First-principles data

crystal	space group	case	theory	remark	result	observed
orthorhombic As4 B1 Ga4 Sb1	Imm2	-	r²SCAN0	-	calculated E_g (direct) 1.405 eV	-
rhombohedral Bi1 In1 Se2 Te1	R-3m	-	r²SCAN+rVV10	-	calculated E_g (direct) 0.918 eV	-
cubic inverse perovskite Ca3GeO	-	at a pressure of 2 GPa	B3LYP	-	calculated E_g (direct) 0.975 eV; median optical transition energy 3.571 eV	Ca3GeO (Imma) at ambient pressure: band gap = 0.8 eV (powder, diffuse reflectance)
cubic Ag1 F3 Hg1	Pm-3m	-	MGGAC	-	calculated E_g (direct) 2.526 eV	-
WSnO4	Pnna	+2.4% shear strain between [010] and [001]	PBE0	doubtful: the differences between the cells may be largely numerical noise or rounding	calculated E_g (direct) 2.921 eV	unstrained WSnO4 (β, P213): optical gap = 2.91 eV (powder, microcubes)
rhombohedral Bi1 F6 In1	R-3	-	sX-LDA	doubtful: it relaxed to a cell whose proportions differ from the given one's by over 8%	calculated E_g (direct) 6.172 eV; direction-averaged hole mass m_h (harmonic mean) 0.992 mₑ	-
pyrochlore Ca2Ta2O7	-	-0.8% [111] uniaxial strain	HSE	-	calculated E_g (direct) 3.760 eV; direction-averaged hole mass m_h (harmonic mean) 1.650 mₑ; E_strain 0.830 meV/atom; axial stress under uniaxial loading (tensile positive) -2.345 GPa	-
rhombohedral Li1 O3 V1	R-3	-	r²SCAN	-	calculated E_g (direct) 2.912 eV	Li1 O3 V1 (C2/c): band gap = 3.1 eV (powder, 295 K, diffuse reflectance)
SiSe2	P-3m1	+0.75% biaxial strain in the (0001) plane	rVV10	-	calculated E_g (direct) 0.970 eV	-
2H-GeC	-	-	optB88-vdW	-	calculated E_g (direct) 2.917 eV	-
monoclinic Pb4 S1 Se2 Te1	P2/m	at a pressure of 1.5 GPa	HSE	-	calculated E_g (direct) 0.559 eV	-
Ga4Si3GeO14	R-3m	-	mBJ	-	calculated E_g (direct) 4.522 eV	-
monoclinic Cd1 Pb6 Se8 Sn1	P2/m	-	HSEsol	-	calculated E_g (direct) 0.417 eV	-
monoclinic S3 Y2	P21/m	-	DD-r²SCANH	-	calculated E_g (direct) 2.820 eV	S3 Y2 (monoclinic, P21/m): band gap = 2.58 eV
tetragonal K1 O1 Rb1 Sb2 Sc2	I4mm	-	HSE	-	calculated E_g (direct) 0.531 eV	-
Ga8P7Sb	I-42m	-0.8% biaxial strain in the (001) plane	r²SCAN	-	calculated E_g (direct) 1.548 eV	-